Calculated properties

formula, symmetry, system, functional, remark, result, observed
La2NiO4, I4/mmm, at 2 GPa, DFT (PBEsol), -, DOS within ~0.2 eV of EF 0.431 states/eV per atom; spin polarization near the Fermi level -77.34 %; maximum atom-resolved spin moment 0.875 μB, "La2NiO4 (P42/ncm) at ambient pressure: ordered moment = 1.7 μB (for Ni, roughly)"
SnSiP2, P3m1, -, DFT (PBE), -, c44 -0.16 GPa, -
Sr2RuNbO6, C2/m, +1% uniaxial strain along [010], DFT (PBE), -, DOS within ~0.2 eV of EF 0.315 states/eV per atom; spin polarization near the Fermi level -82.15 %; maximum atom-resolved spin moment 0.796 μB, -
CaFeCoAs2, I-4m2, -, r2SCAN meta-GGA, -, calculated energy gap 0.00 eV, -
Al3GaN4, Pm-3m, "+2.25% biaxial strain in the (001) plane, other dimensions held", DFT (PBEsol), -, average nearest-neighbor distance 2.047 angstrom; shortest bond length from N to its first coordination sphere 2.047 angstrom; maximum first-shell bond length around nitrogen 2.094 angstrom, -
Sr2TiRuO6, I4/m, -0.8% biaxial strain in the (001) plane, DFT (PBEsol), "doubtful: the run may have ended in a false, metastable or unconverged electronic or spin state", shortest bond length from Sr to its first coordination sphere 2.649 angstrom; maximum first-shell bond length around strontium 2.854 angstrom, -
GaAl2As3, P3m1, -2.4% biaxial strain in the (0001) plane, PET-MAD-S 1.6+D3(BJ) (machine-learned potential), without LO-TO splitting, ω_max(Γ) 395 cm⁻¹, -
Mn3Fe3GaSi, R3m, +1% uniaxial strain along [0001], DFT (PBE), doubtful, cell parameter a 4.018 angstrom; c lattice constant 20.07 angstrom; density 7.636 g/cm3; average nearest-neighbor distance 2.425 angstrom; shortest bond length from Fe to its first coordination sphere 2.389 angstrom; maximum first-shell bond length around iron 2.887 angstrom, -
TiMn2, P6_3/mmc, +1% biaxial strain in the (0001) plane, DFT (PBEsol), -, DOS within ~0.4 eV of EF 1.315 states/eV per atom; ΔE vs. the undeformed cell 2.801 meV atom⁻¹; ⟨σ∥⟩ (tension positive) 3.610 GPa, -
SnSSe, P2/m, -, PBE+D3(BJ), -, cell parameter a 5.929 angstrom; lattice parameter b 3.757 angstrom; c lattice constant 6.490 angstrom; density 5.277 g/cm3; average nearest-neighbor distance 2.638 angstrom; lattice angle β of the conventional cell 90.63 °, -
HfSn3S8, P-4m2, at 6 GPa, r2SCAN+D3(BJ), -, calculated energy gap 0.00 eV, -
LaAlO3, P3m1, -, HSEsol, -, calculated minimum direct band gap 3.922 eV, "LaAlO3 (perovskite, R-3c): band gap = 5.6 eV"